Computed values

Task: estimate the GGA-PBEsol result for La5Si3 in I4/mcm.
Answer: E_form -0.6 eV atom⁻¹

Q: What does GGA-PBEsol give for yellow-phase CsSnI3 in Pnma?
A: The E_form is -0.9 eV atom⁻¹.

Q: What does rVV10 give for NaSc(SeO3)2 in No. 62?
A: The E_form is -1.8 eV atom⁻¹.

Task: estimate the optB88-vdW result for L10 TiRh.
Answer: E_form -0.8 eV atom⁻¹
In the lab, TiRh (phase not stated) shows a formation enthalpy of -143 kJ/mol, or -0.741 eV/atom (calorimetry at 1400 K, high-temperature mixing calorimetry).

Task: estimate the BLYP result for hexagonal gallium(II) sulfide (remark: it relaxed far from the starting structure).
Answer: E_form -0.7 eV atom⁻¹
As measured, GaS (P63/mmc) has a formation enthalpy of -50 kcal/mol (298 K).

Task: estimate the BEEF-vdW result for SnP2S6 in No. 146.
Answer: E_form -0.3 eV atom⁻¹

Q: What does PBE0 give for sulvanite Cu3NbS4 in P-43m?
A: The E_form is -0.8 eV atom⁻¹.

Task: estimate the MS2 result for alpha-FeP4 in P21/c.
Answer: E_form -0.4 eV atom⁻¹

Task: estimate the r²SCAN result for Na2Ti2Sb2O in No. 139.
Answer: E_form -1.3 eV atom⁻¹

Q: What does B3LYP give for Li2EuGeS4 in No. 121?
A: The E_form is -1.4 eV atom⁻¹.

Q: What does SCAN give for NbAu2 in No. 191?
A: The E_form is -0.3 eV atom⁻¹.

Q: What does r²SCAN give for CsGeB3O7 in No. 33?
A: The E_form is -2.4 eV atom⁻¹.

Q: What does optB86b-vdW give for K3Cr2P3S12 in P21/c (remark: it relaxed far from the starting structure)?
A: The E_form is -0.7 eV atom⁻¹.

Q: What does LAK give for marcasite ruthenium diphosphide?
A: The E_form is -0.6 eV atom⁻¹.

Task: estimate the DFT-LDA result for CaC2-type LuC2 in I4/mmm.
Answer: E_form -0.2 eV atom⁻¹
As measured, LuC2 (I4/mmm) has a formation enthalpy of -117 kJ/mol, or -0.404 eV/atom (298 K).

Q: What does r²SCAN give for orthorhombic silicon diselenide in No. 72?
A: The E_form is -0.5 eV atom⁻¹.
When SiSe2 (Ibam) is measured, the formation enthalpy is -180 kJ/mol, or -0.61 eV/atom (298 K, thermochemical tables).